First-principles data

| crystal | space group | system | method | result | lab value |
|---|---|---|---|---|---|
| CsRbLi4I6 | C2/m, No. 12 | - | PBEsol+D3(BJ) | calculated minimum vertical band gap 3.514 eV | - |
| Cs2MgC2O6 | R-3m, No. 166 | - | DD-RSH-CAM | calculated minimum vertical band gap 8.251 eV | - |
| SnGeSi6 | Cm, No. 8 | - | HISS | calculated minimum vertical band gap 1.325 eV | - |
| NaLiAu2Pb2Te4 | P2, No. 3 | - | hybrid DFT (HSE06) | calculated minimum vertical band gap 2.069 eV | - |
| AgMn2InTe4 | I-42m, No. 121 | - | DD-RSH-CAM | calculated minimum vertical band gap 2.143 eV; maximum local spin moment 4.724 μB | - |
| CdZn3Se3Te | Cm, No. 8 | uniaxial strain ε = -1.5% along [001] | DFT (LDA) | calculated minimum vertical band gap 0.325 eV | - |
| RbNaLiP | R3m, No. 160 | - | hybrid DFT (HSE06) | calculated minimum vertical band gap 0.645 eV | - |
| Pt2Cu2AsPS4 | Cm | at 12 GPa | hybrid DFT (HSE06) | calculated minimum vertical band gap 1.502 eV | - |
| YTaO4 | I-4m2 | on the lattice of ScTaO4 | hybrid DFT (HSE06) | calculated minimum vertical band gap 4.736 eV | unstrained YTaO4 (C2/c): band gap = 5.0 eV (transmittance) |
| Sr6Bi3IBr2 | C2/m, No. 12 | biaxial ε_∥ = +1.5%, (001) plane | DD-RSH-CAM | calculated minimum vertical band gap 1.664 eV | - |
| RbLaS2 | R-3m | - | hybrid DFT (HSE06) | calculated minimum vertical band gap 3.757 eV | - |
| NaPdO6Br | P312, No. 149 | - | DD-RSH-CAM | calculated minimum vertical band gap 4.717 eV | - |
| GeSi3C4 | P-4m2, No. 115 | uniaxial strain ε = -3% along [001] | mBJ | calculated minimum vertical band gap 2.126 eV | - |
| Ca2LaTaO6 | C2/m | - | hybrid DFT (HSE06) | calculated minimum vertical band gap 5.171 eV | - |
| InP | - | biaxial ε_∥ = -0.75%, (110) plane | DFT (LDA) | calculated minimum vertical band gap 0.385 eV | unstrained InP (sphalerite, F-43m): band gap = 1.35 eV (at Γ) |
| Mg2Zn3S2Te3 | R3m | - | TASK | calculated minimum vertical band gap 2.014 eV | - |
| BaSr2CaO4 | Cmmm, No. 65 | biaxial ε_∥ = -0.8%, (001) plane | DFT (r2SCAN) | calculated minimum vertical band gap 3.279 eV | - |
| SrAg2SiSe4 | I-42m | - | hybrid DFT (HSE06) | calculated minimum vertical band gap 1.772 eV | - |
| LiSr2AuO4 | P4/mmm, No. 123 | - | HSE03+SOC | calculated minimum vertical band gap 2.879 eV; orientationally averaged effective hole mass (harmonic average) 1.416 m_0; modulus of rigidity (Hill average) 47.22 GPa; Hill-averaged Young's modulus 121.6 GPa; elastic modulus C11 248.5 GPa; elastic modulus C12 46.40 GPa | - |
| Zn2Mg2SeTe3 | R3m | +1% uniaxial strain along [11-20] | DFT-PBEsol | calculated minimum vertical band gap 1.433 eV | - |
| WSe2 | R3m, No. 160 | cell parameters taken from WS2 | DD-r2SCANH+SOC | calculated minimum vertical band gap 1.943 eV | unstrained WSe2 (P63/mmc): smallest direct gap = 1.62 eV (300 K, piezoreflectance) |
| RbLiCd3O4 | Cm | - | revTPSS | calculated minimum vertical band gap 0.814 eV | - |
| ZnN6 | C2, No. 5 | uniaxial strain ε = +1% along [100] | hybrid DFT (HSE06) | calculated minimum vertical band gap 5.003 eV | - |
| LiFeO3 | R-3, No. 148 | - | hybrid DFT (HSE06) | calculated minimum vertical band gap 2.893 eV; maximum local spin moment 2.677 μB | - |
| zircon-type ZrSiO4 | - | - | hybrid DFT (HSE06) | calculated minimum vertical band gap 6.731 eV | - |
| Al5As3P2 | R3m, No. 160 | - | WC | calculated minimum vertical band gap 2.228 eV | - |
| TlPbTeI | R3m | - | DSH | calculated minimum vertical band gap 1.634 eV | - |
| Cd2CuInS4 | I-42m, No. 121 | - | DD-r2SCANH | calculated minimum vertical band gap 1.547 eV | - |
| Ca2SnTe3 | Immm | -2% uniaxial strain along [010] | hybrid DFT (HSE06) | calculated minimum vertical band gap 1.551 eV | - |
| CdZn3O4 | R3m, No. 160 | -2.4% biaxial strain in (11-20), no Poisson relaxation | hybrid DFT (HSE06) | calculated minimum vertical band gap 1.694 eV; direction-averaged in-plane stress σ_ip (positive for tension) -7.852 GPa | CdZn3O4 (alloy, P63mc): band gap = 2.46 eV (film, near-band-edge luminescence) |
| Al2ZnGeN4 | I-4 | - | hybrid DFT (HSE06) | calculated minimum vertical band gap 4.113 eV | - |
| HfPtSSe3 | P3m1, No. 156 | biaxial ε_∥ = +1.5%, (0001) plane | SCAN | calculated minimum vertical band gap 1.185 eV | - |